Simulation summary

With r2SCAN, we obtain for Fr2LuAgBr6 (space group Fm-3m) (+1.5% uniaxial strain along [110], other dimensions held) a static dielectric constant of 9.5.
With r2SCAN+D3(BJ), we obtain for LiMgH₃ (lithium magnesium hydride) (space group No. 161) a static dielectric constant of 9.7.
With r2SCAN, we obtain for BaZrO3 (space group I4/mcm) (+4.5% shear strain between [110] and [001]) a static dielectric constant of 51.2. When unstrained BaZrO3 (perovskite, Pm-3m) is measured, the static permittivity is 43 (298 K).
With r2SCAN, we obtain for SrAg₂PbCl₆ (strontium silver lead chloride) (space group No. 148) (under an applied pressure of 3 GPa) a static dielectric constant of 9.3.
With PBEsol, we obtain for BeCd₂Zn₅S₈ (beryllium cadmium zinc sulfide) (space group No. 160) a static dielectric constant of 9.3.
Calculations on Cu₂O₄SiZn (space group No. 12) with r2SCAN yield a static dielectric constant of 10.1.
With PBEsol, we obtain for CuLi₂S₃SeV (space group No. 8) a static dielectric constant of 5.3.
With r2SCAN, we obtain for K₂SSe₃Tl₂ (space group No. 42) a static dielectric constant of 11.6.
With r2SCAN+D3(BJ), we obtain for BrClH₂Na₄O₂ (space group No. 6) a static dielectric constant of 6.2.
With r2SCAN, we obtain for AlNbO₄ (aluminum niobium oxide) (space group No. 13) a static dielectric constant of 22.0. Experimentally, AlNbO4 (C2/m) has a static permittivity of 12 (ceramic, microwave frequency).
Calculations on AlKO₄Si (space group No. 82) ((110) in-plane biaxial strain of +1.2%) with PBEsol yield a static dielectric constant of 6.0.
With PBEsol, we obtain for KTaF₆ (potassium tantalum fluoride) (space group No. 225) a static dielectric constant of 3.5.
Calculations on Zn2Si2PAs3 (space group C2) (+3% biaxial strain in the (001) plane) with r2SCAN yield a static dielectric constant of 12.9.
Calculations on B₂MgN₄Na₂Zn (space group No. 21) with r2SCAN yield a static dielectric constant of 8.0.
Calculations on La₃CuO₆ (lanthanum copper oxide) (space group No. 10) with r2SCAN yield a static dielectric constant of 18.4.
With PBEsol+D3(BJ)-ATM, we obtain for Cu₂ScAlCl₈ (copper scandium aluminum chloride) (space group No. 5) a static dielectric constant of 5.4.
With N12, we obtain for double perovskite Ba₂O₆SbSc ((001) in-plane biaxial strain of +2.25%) a static dielectric constant of 28.2. Experiment gives unstrained Ba2O6SbSc (tetragonal) a static permittivity of 24.3 (at 1 MHz).
Calculations on As₂H₃K₃Na₃Sb (space group No. 146) with PBEsol (remark: doubtful) yield a static dielectric constant of 13.8.
Calculations on F₆SiSr (space group No. 225) with N12 yield a static dielectric constant of 4.1.
Calculations on scheelite-type MoO₄Sr ((001) in-plane biaxial strain of -0.75%) with r2SCAN yield a static dielectric constant of 9.2. In the lab, unstrained MoO4Sr (I41/a) shows a static permittivity of 9.49 (ceramic, microwave frequency).
With PBEsol, we obtain for Al₂AsIn₂P₃ (space group No. 156) (at the lattice parameters of Ga₂Al₂P₃As) a static dielectric constant of 11.4.
With r2SCAN, we obtain for SrThCl6 (space group R-3) (+1.5% shear strain between [11-20] and [0001]) a static dielectric constant of 7.1.
With r2SCAN+D3(BJ)-ATM, we obtain for Al₂O₄Zn spinel (space group No. 227) ((110) in-plane biaxial strain of -3%) a static dielectric constant of 8.0. When unstrained Al2O4Zn (Fd-3m) is measured, the static permittivity is 8.5 (microwave dielectric measurement).
With PBEsol, we obtain for KCaScF₆ (potassium calcium scandium fluoride) (space group No. 174) a static dielectric constant of 13.5.